DFT results

Crystal	Symmetry	Method	E_form [eV per atom]	lab value
CsCl-type CsI	Pm-3m	r²SCAN-L	-1.71	formation enthalpy -83.91 kcal/mol (298 K)
LiCuVO4	Imma	revPBE+D3	-1.71	-
wurtz-kesterite Li2ZnSnSe4	-	BEEF-vdW	-0.84	-
Heusler Ru2MnGe	-	r²SCAN0	-0.46	-
CdI2-type germanium(II) iodide	P-3m1, No. 164	PBE0	-0.33	formation enthalpy -92 kJ/mol (298 K)
filled skutterudite CeRu4P12	-	r²SCAN+rVV10	-0.79	-
Cs2AgVS4	Fddd	optB86b-vdW	-1.06	-
rhodium silicide Rh2Si	Pnma, No. 62	r²SCAN0	-1.01	-
CsLiSO4	Pnma	r²SCAN+rVV10	-2.10	-
delta-diyttrium trisulfide	-	revTPSS	-2.21	formation enthalpy -1180 kJ/mol, or -2.446 eV/atom (298 K)
B2 ScPt	Pm-3m, No. 221	r²SCAN+D3	-1.31	formation enthalpy -209.6 kJ/mol
CsCl-type YCu	-	GGA-PBEsol	-0.23	formation enthalpy -39 kJ/mol
chromium monoboride	Cmcm, No. 63	r²SCAN0	-0.13	formation enthalpy -75.4 kJ/mol, or -0.391 eV/atom (orthorhombic)
rubidium antimonide RbSb	P2_12_12_1, No. 19	r²SCAN	-0.57	formation enthalpy -100 kJ/mol, or -0.5182 eV/atom (298.15 K, National Bureau of Standards selected value)
CaI2	P-3m1	r²SCAN0	-1.96	formation enthalpy -127.8 kcal/mol (CdI2 type, 298 K)
iridium(IV) oxide	P4_2/mnm, No. 136	GGA-PBE	-0.79	formation enthalpy -57.4 kcal/mol (298 K)